Formula	Space group	Case	lab value	Theory	Remark	Volume [Å³ per atom]
TiCrP (titanium chromium phosphide)	No. 189	biaxial ε$_∥$ = +0.8%, (0001) plane	unstrained TiCrP (P-62m): volume = 12.96 Å³/atom (diffraction)	HSEsol	-	12.2
Co-Pt-Cu compound CoPtCu$_5$	No. 160	biaxial ε$_∥$ = -2.4%, (0001) plane	-	SevenNet-l3i5 (machine-learned potential)	-	12.3
Y-W compound Y$_2$W	No. 139	P = 8 GPa	-	r2SCAN	-	23.4
YCr$_2$Si$_2$ (yttrium chromium silicide)	No. 139	biaxial ε$_∥$ = +2%, (001) plane	-	TM	-	16.4
Nb5Mn3	P4/mmm	-	-	PBEsol	-	14.8
Mo3Cu	Pm-3n	-	-	PBEsol	-	14.4
C3 Ge5	No. 215	-	-	PBEsol	-	14.4
Al1 Cu1 Ga1 Li1 Se4	No. 39	-	-	PET-OMAD-S (machine-learned potential)	-	21.9
Fe-Co-Sn compound FeCo$_4$Sn$_5$	No. 123	-	-	SevenNet-l3i5 (machine-learned potential)	-	15.7
Ag2CdSiS3Te	Cm	-	-	LAK	-	25.8
MoRuCu	I4mm	-	-	MACE-MPA-0 (machine-learned potential)	-	13.8
L12-ordered Au$_3$Cu	-	biaxial ε$_∥$ = +1%, (110) plane	unstrained Au3Cu (Pm-3m): volume = 17.07 Å³/atom (diffraction)	r2SCAN	-	16.3
WN (tungsten nitride)	No. 62	-	WN (P-6m2): volume = 10.23 Å³/atom (diffraction)	TPSS	-	10.1
InAu2Sb	Pm	-	-	r2SCAN	-	22.1
Ti5W3CN3	Imm2	-	-	PBEsol	-	12.2
WMo	Fd-3m	-	-	r2SCAN	-	15.8
Cu2 Se3 Si1	No. 9	-	-	r2SCAN	-	20.7
TaNbB$_4$ (tantalum niobium boride)	No. 65	-	-	r2SCAN	-	9.2
Pd$_3$Si$_4$ (palladium silicide)	No. 12	biaxial ε$_∥$ = +2%, (100) plane	-	r2SCAN	-	16.1
Ga3 In1 P1 Sb3	No. 38	biaxial ε$_∥$ = -1.5%, (100) plane	-	PBEsol	-	27.2
BaTiS$_3$ (barium titanium sulfide)	No. 99	-	BaTiS3 (P63/mmc): volume = 22.92 Å³/atom (diffraction)	HSE06	-	22.3
Cr$_8$N (chromium nitride)	No. 136	-	-	PBEsol	-	10.6
Cu$_4$S (copper sulfide)	No. 114	-	-	r2SCAN	doubtful	13.6
Ca2AlGaN2	P4mm	-	-	LDA	-	15.2
Ta2NbMo3	I4/mmm	-2.25% biaxial strain in the (001) plane	-	r2SCAN	-	16.2
Hf2FeIr2CoGa2	P-4m2	-	-	MACE-MPA-0 (machine-learned potential)	-	14.9
MgZrO$_3$ (magnesium zirconium oxide)	No. 167	-	-	HSE06	-	12.0
C1 O2	No. 167	-	C1 O2 (Pa-3): volume = 14.82 Å³/atom (150 K, diffraction)	r2SCAN+rVV10	doubtful	13.5
Se	No. 166	-	Se (P21/c): volume = 28.47 Å³/atom (173 K, diffraction)	r2SCAN+D3(BJ)	-	25.8
Pd8Sn3Pb	Pm	-3% uniaxial strain along [100]	-	PET-OMat-S (machine-learned potential)	-	17.5
KAg$_2$TlSe$_2$ (potassium silver thallium selenide)	No. 164	-	-	HSE06	-	27.4
Ta-V compound Ta$_5$V$_3$	No. 123	-	-	PBEsol	-	15.9